Within GGA-PBEsol, VMo2MnB8 (R3m) is found to have a heat of formation of -0.53 eV/atom.
Within r²SCAN, GaAuTi2 (Pmm2) is found to have an average volume per atom of 16.4 Å³/atom.
Within r2SCAN+U, CaTiO2 (R-3m) is found to have a mass density of 4.16 g/cm3 and a decomposition energy (negative if stable) of 116 meV/atom.
Within r²SCAN, Rh2SiSe5 (P2/m) is found to have a net magnetic moment μ of 0.00 μB/atom.
RuFe3Sr2Si4 (P1) was studied in r²SCAN, where its heat of formation equals -0.37 eV/atom.
Within r2SCAN+rVV10, Pt3MoP5 (P-3) is found to have an average volume per atom of 16.1 Å³/atom.
Within r2SCAN+U, Sc2Cu2O5 (I41/amd) is found to have a heat of formation of -2.27 eV/atom.
TiMnSi (Pnma) (j: 0.7, double counting: fixed, bands: pbesol, kelvin: 600) was studied in PBEsol+DMFT at 600 K with J = 0.7 eV and a fixed double counting, where its magnetic-ion contribution to the states at the poorer edge of the DMFT gap (0 if there is no gap or a wide band sets it) equals 0.00 %.
As measured, OsNb3 (Pm-3n) has a volume of 16.93 Å³/atom (diffraction). A15 OsNb3 (Pm-3n) was studied in r²SCAN, where its average volume per atom equals 17.0 Å³/atom.
Bi4As2S3 (P-3m1) was studied in r2SCAN+rVV10, where its mass density equals 7.57 g/cm3, its decomposition energy (negative if stable) equals 60 meV/atom and its E_coh equals 3.05 eV/atom.
SnTiSi (P4/nmm) was studied in r²SCAN, where its mass density equals 5.90 g/cm3, its decomposition energy (negative if stable) equals 248 meV/atom, its E_coh equals 4.49 eV/atom and its total DOS at the Fermi energy equals 0.68 per eV per atom.
Within r²SCAN, ZrSi6 (C2/m) is found to have a net magnetic moment μ of 0.00 μB/atom.
Within r²SCAN, In3YSr2Ge2O12 (I41/acd) (spin-unpolarized) is found to have a heat of formation of -2.45 eV/atom.
Within r²SCAN, Ba3Cr2MnRu3H18 (Cc) is found to have a G of 27 GPa and an elastic modulus (E) of 69 GPa.
Within r2SCAN+U, Rh2AlFeO6 (R3) is found to have a mass density of 6.38 g/cm3 and a decomposition energy (negative if stable) of 82 meV/atom.
Within r²SCAN, the (331) face of AlTaOs2 (Fm-3m) is found to have an electron work function of 4.67 eV.
Pd5C3Bi (Amm2) was studied in r²SCAN, where its net magnetic moment μ equals 0.00 μB/atom.
Pd2La2S5 (I4/m) was studied in r2SCAN+rVV10, where its average volume per atom equals 22.5 Å³/atom.
FeYC (Pnma) (double counting: fixed, bands: pbesol, kelvin: 600) was studied in PBEsol+DMFT at 600 K with a fixed double counting, where its magnetic-ion contribution to the states at the poorer edge of the DMFT gap (0 if there is no gap or a wide band sets it) equals 0.00 %.
Within r2SCAN+rVV10, MgSb2SiTe6 (P-3) is found to have an average volume per atom of 31.3 Å³/atom.
Within r²SCAN, the (001) surface of Mn2Pd4As (P-4m2) is found to have an electron work function of 5.04 eV.
Within r2SCAN+U, TcTi2O6 (P-421m) (remark: not an altermagnet, but too close in energy to one to be ranked) is found to have a transport spin polarization for the optimal current direction of 0.00 %, a maximum altermagnetic splitting ΔE_max of 0.00 eV and an average altermagnetic (AM) splitting of opposite-spin bands of 0.000 eV.
Within HSE06, with r2SCAN's spin-orbit correction, Pt2K4Rb5C4I5 (C2) is found to have a calculated band-gap energy (Eg) in the PV cell of 1.30 eV.
Mo6In5Fe4NaO32 (P1) was studied in r2SCAN+U, where its average volume per atom equals 11.7 Å³/atom.